DFT results

crystal	space group	system	experiment	functional	remark	result
HfZr3S8	P-4m2	-	-	r2SCAN	-	average electron effective mass 0.24 m0
SrNi2As2	I4/mmm	-	band gap 0 eV (a metal, no gap)	PBE	-	calculated band gap 0.00 eV
4H(b)-TaSe$_2$	-	-	-	r2SCAN	-	N(E) within ~0.4 eV of E$_F$ 0.512 states/eV per atom
SnGe9	Imm2	-	-	SCAN	-	mean atomic volume 24.1 Å³/atom
Sr$_2$MnTeO$_6$	C2/m, No. 12	-	-	PBEsol	-	ρ 5.867 g/cm³; mean nearest-neighbor separation 2.074 Å; lattice parameter a 9.781 Å; unit-cell parameter b 5.641 Å; c-axis length 5.712 Å; conventional unit cell angle β 125.4 °
Zn$_3$SSe$_2$	Cmcm, No. 63	-	-	PBE	-	mean atomic volume 27.7 Å³/atom
CrPS$_4$	C2/m, No. 12	-1.5% (001) biaxial strain	-	rev-vdW-DF2	-	net magnetization 0.50 μB per atom
Ca3AsPO8	R3m	+2% uniaxial strain along [11-20]	-	PBEsol	doubtful	m$_h$* (harmonic average over directions) 2.672 m0
Hf3ZrTi2N6	P-1	-1.6% biaxial strain in the (001) plane	-	r2SCAN	-	mean atomic volume 10.8 Å³/atom
InS	P6$_3$/mmc, No. 194	-	-	PET-OMat-S+D3(BJ) (machine-learned potential)	-	c$_{44}$ 10.82 GPa; Voigt-Reuss-Hill Poisson ratio ν$_{VRH}$ 0.259
CoNiSi$_4$	R$\bar{3}$m, No. 166	ε$_{biax}$ = +2% in the (0001) plane, all other strains zero	-	LDA	-	N(E) within ~0.2 eV of E$_F$ 0.204 states/eV per atom; E$_{strain}$ 13.49 meV per atom; average in-plane stress (tensile positive) 8.216 GPa
Sc$_2$V$_2$PtCu	P4/mmm, No. 123	under 4 GPa pressure	-	optB88-vdW	-	N(E) within ~0.2 eV of E$_F$ 0.926 states/eV per atom
Pt$_3$Ge$_2$	Cmcm, No. 63	ε_[010] = +1.2%, uniaxial	-	PBE	-	N(E) within ~0.2 eV of E$_F$ 0.395 states/eV per atom
Na$_4$RuIrO$_6$	C2, No. 5	-	-	PBEsol	-	lattice parameter a 5.425 Å; unit-cell parameter b 9.391 Å; c-axis length 5.578 Å; ρ 5.958 g/cm³; mean nearest-neighbor separation 2.103 Å; conventional unit cell angle β 109.3 °
double perovskite Ba$_2$LiOsO$_6$	-	+1.5% (111) biaxial strain	-	PW91	doubtful: the smearing may have much effect on the result	spin polarization near E$_F$ 12.03 %; maximum local spin moment 0.090 μ_B
K5NaSe3	P-62m	on the lattice of K5AgSe3	-	HSE06	-	calculated band gap 2.12 eV
ZrCr$_2$N$_3$	P$\bar{3}$m1, No. 164	-	-	PET-OMat-S (machine-learned potential)	without LO-TO splitting	maximum zone-center phonon frequency (no LO-TO splitting) 566 1/cm
W2SSeTe2	P3m1	-	-	rev-vdW-DF2	-	average electron effective mass 0.49 m0
NiO	R-3m	-1.2% biaxial strain in the (11-20) plane	unstrained NiO (rhombohedral, R-3m): ordered moment 2 μB (for Ni, neutron diffraction)	WC	-	maximum local spin moment 1.288 μ_B
PtBiSb	R3	-1% biaxial strain in the (0001) plane	-	PBE	-	N(E) within ~0.4 eV of E$_F$ 0.320 states/eV per atom; E$_{strain}$ 1.848 meV per atom; average in-plane stress (tensile positive) -1.307 GPa
ZrS$_2$	-	two-dimensional structure, uniaxially strained in-plane by +2.4%, normal to a shortest lattice vector	-	PBEsol	-	E$_{vac}$ − E$_{VBM}$ 6.36 eV
KBiTi$_2$O$_6$	Amm2, No. 38	-	-	PBE	-	ΔE$_f$ -2.45 eV/atom
Co$_2$Os$_2$O$_7$	Fd$\bar{3}$m, No. 227	-	-	PBE+U	-	ΔE$_f$ -1.26 eV/atom
SnPtS$_4$	P$\bar{3}$m1, No. 164	+0.75% (0001) biaxial strain	-	rVV10	-	m$_h$* (harmonic average over directions) 1.150 m0
TaGe$_2$Sb	R3m, No. 160	-	-	r2SCAN	-	mean atomic volume 20.8 Å³/atom
Ti$_3$Nb$_3$C$_4$	P3m1, No. 156	-	-	MACE-MPA-0 (machine-learned potential)	without LO-TO splitting	maximum zone-center phonon frequency (no LO-TO splitting) 624 1/cm
PdCuNiSn	F$\bar{4}$3m, No. 216	under 7.5 GPa pressure	-	PBEsol	-	mean atomic volume 13.6 Å³/atom
Nb$_3$W$_3$Co$_6$Cu	Cm, No. 8	-	-	PET-OMat-S (machine-learned potential)	-	bulk modulus K 219 GPa
Cd$_2$Cu$_2$S$_3$Se	Cm, No. 8	-	-	SevenNet-l3i5 (machine-learned potential)	-	ΔE$_f$ -0.32 eV/atom
Ge$_2$HfSiN$_4$O$_2$	P1, No. 1	uniaxial [010] strain of +2%, laterally clamped	-	PBE	-	m$_h$* (harmonic average over directions) 2.792 m0; σ$_{uniaxial}$ (tensile > 0) 3.420 GPa
Hg$_2$PbP$_2$	P$\bar{4}$m2, No. 115	under 3 GPa pressure	-	PBE	-	mean atomic volume 23.0 Å³/atom
Ag$_3$Co$_3$Sn$_2$	R3m, No. 160	ISPIN = 1	-	TPSS	doubtful: it includes the strain energy of another functional's geometry	energy difference ΔE relative to the calculation started from ferromagnetic (FM) order 90.97 meV per Co atom